{"compound": "La2AgCu3Al4", "space_group": "P-4m2, #115", "system": "neutral Cu antisite on the Al site (Cu_{Al}) (site 3 of 3), calculated in a cell of 30 atoms", "method": "DFT-HSE06", "density of states within about 0.4 eV of the Fermi energy [states/eV per atom]": 0.506}
{"compound": "SrRuTeO6", "space_group": "P312, #149", "method": "DFT-HSE06", "maximum local spin moment [Bohr magnetons]": 1.338}
{"compound": "Ta4In(100) surface", "space_group": "C2/m, #12", "system": "film thickness 13.5 Å", "method": "DFT-PBEsol", "workfunction [eV]": 4.40}
{"compound": "beta-OsP4", "space_group": "P-1", "system": "(001) surface, 11.7 Å film", "method": "DFT-r2SCAN", "E_surf [J/m²]": 1.76}
{"compound": "V2RhC(11-20) surface", "space_group": "P63/mmc, #194", "system": "film thickness 5.7 Å", "method": "DFT-HSE06", "density of states within about 0.2 eV of the Fermi energy [states/eV per atom]": 0.583}
{"compound": "Mn2TiSe4", "space_group": "Cm", "method": "PET-OMat-S (machine-learned potential)", "isotropic shear modulus μ (Hill approximation) [GPa]": 28.13, "Hill Young's modulus E_H [GPa]": 67.10, "isotropic Poisson ratio (VRH)": 0.193, "aggregate compressional wave velocity V_P [km s⁻¹]": 3.629, "polycrystalline transverse sound velocity [km s⁻¹]": 2.239, "θ_D from the mean sound velocity [K]": 270.8}
{"compound": "La3ScSn12", "space_group": "P4/mmm, #123", "system": "neutral N in an interstitial position (N_{i}), calculated in a cell of 32 atoms", "method": "AM05", "remark": "doubtful", "density of states within about 0.4 eV of the Fermi energy [states/eV per atom]": 0.523}
{"compound": "CaMg2Rh(010) surface", "space_group": "Pnma, #62", "system": "film thickness 7.8 Å", "method": "optPBE-vdW", "calculated band gap [eV]": 0.00}
{"compound": "MoCr(311) surface", "space_group": "Fd-3m, #227", "system": "film thickness 3.6 Å", "method": "DFT-PBEsol", "remark": "doubtful", "workfunction [eV]": 4.29}
{"compound": "BaSrPt", "space_group": "P3m1, #156", "system": "neutral Ba vacancy defect (Vac_{Ba}), 27-atom simulation cell, with respect to the elemental phases", "method": "DFT-HSE06", "remark": "doubtful: it includes the strain energy of another functional's geometry", "defect formation enthalpy ΔH_f [eV]": 2.50}
{"compound": "FeCu8(110) surface", "space_group": "I4/mmm, #139", "system": "film thickness 10.7 Å", "method": "r2SCAN+rVV10", "remark": "not the ground state", "workfunction [eV]": 4.59}
{"compound": "EuZn2Sn2(100) surface", "space_group": "P4/nmm, #129", "system": "film thickness 6.8 Å", "method": "DFT-r2SCAN", "remark": "doubtful", "density of states within about 0.2 eV of the Fermi energy [states/eV per atom]": 0.718}
{"compound": "Rh4Co(11-20) surface", "space_group": "R-3m, #166", "system": "film thickness 4.0 Å", "method": "DFT-r2SCAN", "avg. NN distance r_NN [Å]": 2.487, "slab thickness between the outermost nuclei [Å]": 2.540, "minimum distance between any two atoms [Å]": 2.234}
{"compound": "KAs4O6Br", "space_group": "P6/mmm, #191", "system": "neutral As vacancy defect (Vac_{As}), calculated in a cell of 36 atoms", "method": "GAM", "calculated width of the largest electronic gap close to E_F [eV]": 2.950}
{"compound": "Pd2Mn3Ni2", "space_group": "Fmm2, #42", "method": "DFT-r2SCAN", "remark": "doubtful: it relaxed to a cell whose proportions differ from the given one's by over 8%", "density of states within about 0.4 eV of the Fermi energy [states/eV per atom]": 0.807, "spin polarisation of the electronic states near the Fermi level [%]": -63.52, "maximum local spin moment [Bohr magnetons]": 4.123}
{"compound": "AgAl3As2Te2", "space_group": "P-4m2, #115", "method": "GW (G₀W₀@HSE06)", "calculated width of the largest electronic gap close to E_F [eV]": 1.619, "calculated energy gap between occupied and unoccupied states [eV]": 1.619}
{"compound": "PtNi2Si3(11-20) surface", "space_group": "R3m, #160", "system": "film thickness 7.4 Å", "method": "r2SCAN+rVV10", "remark": "doubtful: it includes the strain energy of another functional's geometry", "E_surf [J/m²]": 1.80}
{"compound": "In3Ga3As2Sb4", "space_group": "P3m1, #156", "system": "neutral As antisite on the Ga site (As_{Ga}) (site 1 of 3), 36-atom simulation cell, with respect to the elemental phases", "method": "DFT (LDA)", "remark": "doubtful: it includes the strain energy of another functional's geometry", "defect formation enthalpy ΔH_f [eV]": 1.36}
{"compound": "CoCuCrS4", "space_group": "P222, #16", "method": "r2SCAN+rVV10", "remark": "doubtful", "average volume per atom [A^3/atom]": 19.8}
{"compound": "UPtSn(10-10) surface", "space_group": "P-62m, #189", "system": "film thickness 12.6 Å", "method": "BLYP+SOC", "density of states within about 0.2 eV of the Fermi energy [states/eV per atom]": 1.811, "maximum local spin moment [Bohr magnetons]": 2.285, "largest single-atom μ_orb (magnitude) [Bohr magnetons]": 2.590}
{"compound": "YCu2As2(11-20) surface", "space_group": "P-3m1, #164", "system": "film thickness 6.0 Å", "method": "r2SCAN+SOC", "calculated band gap [eV]": 0.00}
{"compound": "periclase (MgO)", "measured": "volume 9.35 Å³/atom (300 K, diffraction)", "method": "MACE-MPA-0 (machine-learned potential)", "average volume per atom [A^3/atom]": 9.6}
{"compound": "CsRbMgCrH6", "space_group": "P3m1, #156", "method": "SevenNet-l3i5 (machine-learned potential)", "average volume per atom [A^3/atom]": 17.3}
{"compound": "Ag2SnSe3", "space_group": "Cmc21", "system": "(010) surface, 11.0 Å film", "method": "DFT-r2SCAN", "E_surf [J/m²]": 0.23}
{"compound": "MnGa", "space_group": "R-3m, #166", "system": "Ge at the Ga position (Ge_{Ga}) (site 1 of 3), substituted fraction x = 1/13", "method": "r2SCAN+rVV10", "density of states within about 0.4 eV of the Fermi energy [states/eV per atom]": 0.528, "spin polarisation of the electronic states near the Fermi level [%]": -27.22, "net spin magnetization integrated over the cell [Bohr magnetons]": 35.69, "maximum local spin moment [Bohr magnetons]": 3.238}
{"compound": "RuB", "system": "(10-10) slab, ≈12 Å thick, B → Ga substitution at the outermost B sites", "method": "DFT-PBEsol", "workfunction [eV]": 4.17}
{"compound": "Al2BP2As", "space_group": "P3m1, #156", "system": "Se at the P position (Se_{P}) (next to 1 B), substituted fraction x = 1/18", "method": "DFT-HSE06", "remark": "doubtful: it includes the strain energy of another functional's geometry", "ΔE_sub [eV]": 1.01}
{"compound": "A15 Nb3Sn", "space_group": "Pm-3n, #223", "measured": "NbSn0.3333 (alloy, Pm-3n): formation enthalpy -21.59 kJ/mol (298 K, Knudsen effusion mass spectrometry at high temperature)", "method": "DFT-HSE06", "remark": "doubtful: it includes the strain energy of another functional's geometry", "enthalpy of formation [eV/atom]": -0.28}
{"compound": "SrPdGa", "space_group": "P-62m, #189", "method": "DFT-r2SCAN", "average volume per atom [A^3/atom]": 22.2}
{"compound": "Ta2WCN2", "space_group": "P1, #1", "method": "AM05", "density of states within about 0.4 eV of the Fermi energy [states/eV per atom]": 0.161}
{"compound": "ZrSnS4", "space_group": "P21/m, #11", "system": "ultrathin sheet, 2 layers thick", "method": "r2SCAN+D3(BJ)", "cleavage energy E_cl [J/m²]": 0.33}
{"compound": "Au5Cu(110) surface", "space_group": "P4/mmm, #123", "system": "film thickness 4.0 Å", "method": "PET-OMAD-S (machine-learned potential)", "E_surf [J/m²]": 1.30}